How well do first-principles methods describe CaFeSi2O6 hedenbergite?

### Formation energy
| source | value | notes |
|---|---|---|
| experiment | -2845.4 kJ/mol, or -2.949 eV/atom | formation enthalpy, hedenbergite, 298 K |
| experiment | -2838.8 kJ/mol, or -2.9422 eV/atom | formation enthalpy, hedenbergite, 298.15 K |
| experiment | -2839.9 kJ/mol, or -2.9434 eV/atom | formation enthalpy, hedenbergite, 298.15 K |
| MS2 | -2.6 eV/atom | calculated |
| HSEsol | -2.833 eV/atom | calculated |
| HSE | -2.762 eV/atom | calculated |
| r²SCAN | -2.802 eV/atom | calculated |
| GGA-PBE | -2.488 eV/atom | calculated |
| rev-vdW-DF2 | -2.646 eV/atom | calculated |
| r²SCAN+U | -2.93 eV/atom | calculated |
| DFT-LDA | -2.803 eV/atom | calculated |
| vdW-DF2 | -2.746 eV/atom | calculated |
| r²SCAN+U+rVV10 | -2.927 eV/atom | calculated |
| PBE0 | -2.774 eV/atom | calculated |
| rVV10 | -2.652 eV/atom | calculated |
| GGA-PBEsol | -2.561 eV/atom | calculated |
| PBE+D3 | -2.559 eV/atom | calculated |

### Volume
| source | value | notes |
|---|---|---|
| experiment | 11.25 Å³/atom | diffraction |
| experiment | 11.27 Å³/atom | 298 K, diffraction |
| experiment | 11.27 Å³/atom | diffraction |
| experiment | 11.35 Å³/atom | diffraction |
| DFT-LDA | 10.61 Å³/atom | calculated |
| revPBE | 11.83 Å³/atom | calculated |
| vdW-DF2 | 11.89 Å³/atom | calculated |
| rev-vdW-DF2 | 11.17 Å³/atom | calculated |
| PBE+D3 | 11.18 Å³/atom | calculated |
| rVV10 | 11.4 Å³/atom | calculated |
| r²SCAN+D4 | 11.13 Å³/atom | calculated |
| HSE | 11.37 Å³/atom | calculated |
| HSE06+D3 | 11.05 Å³/atom | calculated |
| GGA-PBE | 11.48 Å³/atom | calculated |
| PBE0 | 11.36 Å³/atom | calculated |
| r²SCAN | 11.22 Å³/atom | calculated |
| PBEsol, at 300 K with vibrations, on the crystal relaxed again in that | 11.17 Å³/atom | calculated |
| GGA-PBEsol | 11.03 Å³/atom | calculated |

### Shear modulus
| source | value | notes |
|---|---|---|
| experiment | 61 GPa | hedenbergite |
| optB88-vdW | 59.6 GPa | calculated |
| GGA-PBEsol | 59.9 GPa | calculated |
| MS2 | 72.9 GPa | calculated |
| r²SCANh | 54.6 GPa | calculated |
| HSEsol | 54.6 GPa | calculated |
| AM05 | 57.3 GPa | calculated |
| rVV10 | 58.1 GPa | calculated |
| GGA-PBE | 53.1 GPa | calculated |
| PBE0 | 48.1 GPa | calculated |
| rev-vdW-DF2 | 58.7 GPa | calculated |
| r²SCAN | 57 GPa | calculated |
| r²SCAN0 | 54.2 GPa | calculated |
| HSE | 47.7 GPa | calculated |
| r²SCAN+U+rVV10 | 55 GPa | calculated |

### Bulk modulus
| source | value | notes |
|---|---|---|
| experiment | 117 GPa | hedenbergite, single crystal, 298 K, X-ray diffraction |
| experiment | 118 GPa | single crystal, single-crystal X-ray P-V data to 9.97 GPa |
| rVV10 | 120 GPa | calculated |
| B3LYP, Reuss's bound, as under hydrostatic pressure | 86.5 GPa | calculated |
| optB88-vdW | 122 GPa | calculated |
| r²SCAN0, Reuss's bound, as under hydrostatic pressure | 117 GPa | calculated |
| PBE+U | 95.4 GPa | calculated |
| PBE0 | 108 GPa | calculated |
| optB86b-vdW | 122 GPa | calculated |
| r²SCAN | 118 GPa | calculated |
| BLYP | 95.1 GPa | calculated |
| HSE | 108 GPa | calculated |
| GGA-PBEsol | 118 GPa | calculated |
| GGA-PBE | 107 GPa | calculated |
| HSE06+D3 | 122 GPa | calculated |
| vdW-DF-cx | 120 GPa | calculated |

### Curie-Weiss temperature
| source | value | notes |
|---|---|---|
| experiment | 35 K | hedenbergite, monoclinic pyroxene, magnetic susceptibility |
| r²SCAN+U | 26 K | calculated |

### Density
| source | value | notes |
|---|---|---|
| experiment | 3.656 g/cm³ | hedenbergite, C-centered clinopyroxene, from unit cell |
| experiment | 3.65 g/cm³ | hedenbergite, calculated from X-ray cell |
| experiment | 3.55 g/cm³ | hedenbergite (monoclinic pyroxene) |
| r²SCAN+U+rVV10 | 3.69 g/cm³ | calculated |
| GGA-PBEsol | 3.733 g/cm³ | calculated |
| GGA-PBE | 3.59 g/cm³ | calculated |
| r²SCAN | 3.67 g/cm³ | calculated |
| HSE | 3.62 g/cm³ | calculated |
| r²SCAN+U | 3.64 g/cm³ | calculated |